Simulation summary

[r2SCAN+rVV10] Sr2CuSiI (P63/mmc): atomic volume = 28.5 Å^3/atom
[r2SCAN+rVV10] La6N6O3Si2 (P-1, triclinic): atomic volume = 15.1 Å^3/atom
[r2SCAN] Li-Ni-Cu-Sn compound Li5NiCu2Sn3 (I-4m2, tetragonal): atomic volume = 15.9 Å^3/atom
[r2SCAN] MgHg3S4 (I-42m): atomic volume = 25.1 Å^3/atom
[r2SCAN] Ba32CuF16O48Y15 (Cm, monoclinic): atomic volume = 18.4 Å^3/atom
[HSE06] actinium oxide (Ac2O3) (Ia-3, cubic): atomic volume = 20.4 Å^3/atom; vs experimental value: Ac2O3 (P-3m1): volume 18.16 Å³/atom (diffraction)
[r2SCAN] MgNi (Cmcm): atomic volume = 15.5 Å^3/atom
[r2SCAN] zirconium oxide (Zr2O3) (P-3m1, trigonal): atomic volume = 11.3 Å^3/atom
[r2SCAN+U] FeO3Sb (R-3, rhombohedral): atomic volume = 16.0 Å^3/atom
[r2SCAN] C3Hf2NTa2 (P4/mmm, tetragonal): atomic volume = 11.5 Å^3/atom
[r2SCAN] palladium beryllium silicide (Pd4Be3Si) (Im-3m, cubic): atomic volume = 11.9 Å^3/atom
[r2SCAN+U+rVV10] ordered K2W1.5Mo1.5O10 (P2_1/m, monoclinic): atomic volume = 14.5 Å^3/atom
[r2SCANh] Th3AsN3 (P42/mnm): atomic volume = 20.7 Å^3/atom
[r2SCAN] Ca-Y-Al compound CaY3Al8 (R3m, rhombohedral): atomic volume = 20.4 Å^3/atom
[HSE06] GeSi7 (P-43m): atomic volume = 20.4 Å^3/atom
[r2SCAN+D4] hafnium chloride (HfCl2) (P6_3/mmc, hexagonal): atomic volume = 21.2 Å^3/atom